Computed values

trigonal Ta8RbC4Se8 (space group P-3m1); r2SCAN; average volume per atom 21.5 Å3/atom
BaCu2Te2 (space group Pnma); r2SCAN+rVV10; average volume per atom 25.3 Å3/atom
orthorhombic Pt2Ta (space group Pnma); r2SCAN; average volume per atom 15.9 Å3/atom [expt.: Pt2Ta (Cmcm): volume 15.90 Å³/atom (diffraction)]
monoclinic Ac2O3 (space group P21/m); r2SCAN+rVV10; average volume per atom 17.7 Å3/atom [expt.: Ac2O3 (P-3m1): volume 18.16 Å³/atom (diffraction)]
Sn3SiS8 (space group C2/m); r2SCAN+rVV10; average volume per atom 22.9 Å3/atom
monoclinic GeSi15C16 (space group Pm); r2SCAN+rVV10; average volume per atom 10.4 Å3/atom
monoclinic W2Zr5Sc4C8 (space group C2/m); r2SCAN; average volume per atom 15.5 Å3/atom
Ba4CaZnSe2O12 (space group R-3m); r2SCAN; average volume per atom 13.2 Å3/atom